Calculated properties

Task: estimate the r2SCAN result for La2O2(CO3) in C2/c (at 300 K).
Answer: lattice thermal conductivity 2.8 W/(m K), isotopically pure lattice thermal conductivity 2.8 W/(m K), lattice thermal conductivity in 100 nm grains 2.0 W/(m K), lattice thermal diffusivity 1.3 mm²/s and heat capacity weighted anharmonic linewidth percent of frequency 2.6

Q: What does HSE06 give for the Sn_{In} defect in ScInSe2 in R3m?
A: The transition level above valence band (0/-1) is 0.00 eV and the transition level below conduction band (0/-1) is 0.40 eV.

Task: estimate the r2SCAN+SOC result for FeNi2P in Pnma.
Answer: orbital moments (spins along c, Fe) 0.056 μB, orbital moments (spins along c, P) 0.000 μB, orbital moments (spins along b, Fe) 0.041 μB, orbital moments (spins along b, Ni) 0.007 μB and orbital moments (spins along b, P) -0.002 μB

As measured, AgGaSe2 (I-42d) has a band gap of 1.77 eV (optical transmission edge).
Q: What does G0W0 from r2SCAN, plus r2SCAN's shift by spin-orbit coupling give for chalcopyrite silver selenogallate (r2SCAN-optimized structure)?
A: The calculated least direct gap is 1.63 eV.

Task: estimate the HSE06+SOC result for PtGeS3 in C2/m.
Answer: undoped Seebeck coefficient with scattering by density of states (900 K) -1055 μV/K

Q: What does r2SCAN+SOC give for electrons in the conduction band of Sr8Cu3In4N5 in Immm (remark: The undoped crystal's own electrons and holes change the coefficient by 10 μV/K or more up to 10²¹ per cm³ at 300 K, up to 10²¹ at 600 K and up to 10²¹ at 900 K, and the second set's often at heavier doping and lower temperature too. Those values, of which some even have their sign reversed, hang on the overlap, and on giving electrons and holes the same relaxation time. r2SCAN can close a real gap)?
A: The highest power factor over relaxation time (600 K) is 0.36 ×10¹⁰ W/(m K² s).

Q: What does r2SCAN+SOC give for KGdSe4 in P4/nbm?
A: The orbital moments (spins along c, Gd) is 0.015 μB and the orbital moments (spins along a, Gd) is 0.019 μB.

Q: What does r2SCAN give for Ca2Cu in C2/m?
A: The net moment is 0.0 μB/atom.

Task: estimate the HSE06+SOC result for positive charge carriers (holes) in CaRhIn4 in Pmma.
Answer: Seebeck coefficient at 600 K (doping 1e+18 per cm³) 2 μV/K, Seebeck coefficient at 600 K (doping 1e+19 per cm³) 2 μV/K, Seebeck coefficient at 600 K (doping 1e+20 per cm³) 2 μV/K and Seebeck coefficient at 600 K (doping 1e+21 per cm³) 1 μV/K

Q: What does r2SCAN give for the 197Au Mössbauer spectrum of Mg5Pd2AuIn2 in P4/mbm?
A: The quadrupole splitting (Au) is -0.46 mm/s, the field gradient Vzz (Au) is -4.35 ×10²¹ V/m² and the field gradient's asymmetry (Au) is 0.00.

Task: estimate the r2SCAN with HSE06 band edges result for the Ge_{B} defect in K4B10O15(OH)4 in C2/c (Wyckoff site 8f, x = 0.04, y = 0.34, z = 0.83, optimal growth conditions for forming this defect).
Answer: formation energy with Fermi level at valence band top (charge +1) -1.80 eV

Q: What does r2SCAN give for the 197Au Mössbauer spectrum of LaMnAuGe2 in I-4m2?
A: The quadrupole splitting (Au) is 0.02 mm/s, the field gradient Vzz (Au) is 0.23 ×10²¹ V/m² and the field gradient's asymmetry (Au) is 0.00.

Task: estimate the r2SCAN result for the 197Au Mössbauer spectrum of ScPd2Au in P4/mmm.
Answer: quadrupole splitting (Au) -1.30 mm/s, field gradient Vzz (Au) -12.3 ×10²¹ V/m² and field gradient's asymmetry (Au) 0.00

Q: What does r2SCAN with HSE06 band edges give for the Cu_{i} defect in moganite (silicon(IV) oxide)?
A: The transition level below conduction band (+1/-1) is 1.80 eV.

As measured, CuI (F-43m) has a refractive index of 2.313 (at 671 nm).
Q: What does r2SCAN+rVV10 with independent particles and G0W0's gap, at long wavelengths give for gamma-copper monoiodide (using the r2SCAN-rVV10 relaxed structure)?
A: The refractive index is 2.27.

Task: estimate the r2SCAN result for the 193Ir Mössbauer spectrum of La2IrGa8 in P4/mmm.
Answer: quadrupole splitting (Ir) -0.45 mm/s, field gradient Vzz (Ir) -2.94 ×10²¹ V/m² and field gradient's asymmetry (Ir) 0.00